DFT results

Crystal & Symmetry & System & Method & Remark & Result & expt. \\
\hline
CsReF6 & R-3 & substitutional Br impurity at the F site, 1/18 substitution & DFT-HSE06 & doubtful & theoretical largest energy gap near the Fermi level 1.711 eV & - \\
Sr2AgAuO4 & C2/m & neutral Ag-on-Sr antisite defect, periodic cell with 24 atoms & DFT-HSE06 & - & theoretical largest energy gap near the Fermi level 2.018 eV; theoretical energy gap between occupied and unoccupied states 0.000 eV; largest local spin magnetic moment μ_spin 0.221 μB & - \\
Y4Sc3InN8 & Imm2 & - & BLYP & - & theoretical largest energy gap near the Fermi level 0.431 eV; theoretical energy gap between occupied and unoccupied states 0.431 eV & - \\
RbAg3CdC6N6 & P312 & neutral C vacancy, 34-atom cell & DD-RSH-CAM & - & theoretical largest energy gap near the Fermi level 5.118 eV; theoretical energy gap between occupied and unoccupied states 5.118 eV; total spin moment m_s of the cell 2 μB; largest local spin magnetic moment μ_spin 1.611 μB & - \\
Ag2GeS3 & Cmc21 & substitutional Re impurity at the Ge site, 16.7% Re substitution & DFT-HSE06 & - & theoretical largest energy gap near the Fermi level 0.981 eV; theoretical energy gap between occupied and unoccupied states 0.981 eV; total spin moment m_s of the cell 1 μB; largest local spin magnetic moment μ_spin 0.535 μB & undoped Ag2GeS3 (Cmc21): band gap 2.04 eV (powder, UV-vis diffuse reflectance) \\
ZnAl2GeN4 & I-42m & - & DFT-HSE06 & - & theoretical largest energy gap near the Fermi level 4.249 eV; theoretical energy gap between occupied and unoccupied states 4.249 eV & - \\
Hg5Zn3Te8 & P1 & - & GW (G0W0 from r2SCAN) & - & theoretical largest energy gap near the Fermi level 0.461 eV; theoretical energy gap between occupied and unoccupied states 0.461 eV & - \\
BaO8Cl2 & Fddd & neutral O vacancy (2-fold site), 44-atom cell & HSE12s & - & theoretical largest energy gap near the Fermi level 7.744 eV; theoretical energy gap between occupied and unoccupied states 7.744 eV & - \\